Simulation summary

tetragonal WO3 in P4/ncc, ε_biax = -1.5% in the (100) plane
functional: DFT (PBE)
volume: 13.8 Å³/atom
lab value: unstrained WO3 (P4/ncc): volume 13.74 Å³/atom (diffraction)

Tl3F2Br in P-6m2
functional: DFT (PBE)
energy of formation: -1.40 eV/atom

α-Si3N4, -2.4% strain along [11-20], no Poisson relaxation
functional: GFN1-xTB (tight binding)
energy relative to the unstrained cell: 6.463 meV/atom
uniaxial stress, positive in tension: -7.628 GPa

monoclinic Ti3Hf4N7 in C2/m, +2% strain along [010], no Poisson relaxation
functional: PET-OMAD-S (machine-learned potential)
energy relative to the unstrained cell: 5.932 meV/atom
uniaxial stress, positive in tension: 8.727 GPa

CdZn3Te4 in P-43m
functional: DFT (PBEsol)
volume: 29.5 Å³/atom

tolbachite (CuCl2) in C2/m
functional: r2SCAN+rVV10
remark: without LO-TO splitting
top optical phonon: 304 cm-1

tetragonal CrN in I4/mmm
functional: DFT (PBE)
remark: doubtful
density of states within about 0.4 eV of the Fermi level: 0.538 states/eV per atom

monoclinic Al4In2Sb3As3 in Cm
functional: WC
energy of formation: -0.23 eV/atom

RhCu in P-6m2
functional: DFT-LDA
net moment: 0.00 μB/atom

rhombohedral Zr3Ge3N8 in R3, ε_biax = +2.4% in the (0001) plane
functional: DFT (PBE)
calculated band gap: 0.97 eV

orthorhombic Sb2GaP3 in Imm2
functional: DFT (PBEsol)
volume: 21.2 Å³/atom

tetragonal CuNi in P4/nmm
functional: r2SCAN meta-GGA
remark: doubtful
net moment: 0.30 μB/atom

orthorhombic Sn2HfSiO8 in Cmm2
functional: SevenNet-l3i5+D3(BJ) (machine-learned potential)
bulk modulus: 216 GPa

In3GaO6 in R3, +3% biaxial strain in the (0001) plane, other dimensions held
functional: PET-OMat-S+D3(BJ) (machine-learned potential)
energy relative to the unstrained cell: 27.14 meV/atom
mean in-plane stress, positive in tension: 11.11 GPa

h-ScN in P6_3/mmc
functional: r2SCAN0
calculated smallest direct gap: 3.332 eV
lab value: ScN (rock-salt, Fm-3m): smallest direct gap 2.1 eV

cubic NbTaC2 in Fd-3m
functional: DFT (PBE)
volume: 11.2 Å³/atom